When the (100) surface of L12 NbZn3 (Pm-3m) is calculated with r2SCAN+rVV10, the surface energy is 2.28 J/m2.
We ran DFT-r2SCAN on a C(i) center in Ti3SiN2 (P63/mmc) and found that its binding energy of one added C atom is -0.89 eV, its volume that one added C atom takes up is 7.3 Å³ and its change of the cell's net moment with one C atom added is 0.00 μB.
We ran r2SCAN+rVV10 on α-Ga4GeO8 and found that its volume is 10.8 Å³/atom. Experimentally, Ga4GeO8 (C2/m) has a volume of 10.84 Å³/atom (diffraction).
When Ba3WN4 (Pbca) is calculated with DFT-HSE06, the magnetic moment is 0.00 μB/atom.
When TmAgS2 (I41md) is calculated with DFT-r2SCAN, the electronic permittivity by r2SCAN is 6.85.
We ran r2SCAN+rVV10 on Ga3(BN4O12)(NO2)4(NO3)12(110) (I-4) (remark: may be polar) and found that its surface energy is 0.34 J/m2.
When CaPdSb (Pnma) is calculated with DFT-r2SCAN, the bulk modulus is 77 GPa.
When Pr2MgSi2(210) (P4/mbm) is calculated with DFT-r2SCAN, the work function is 3.78 eV.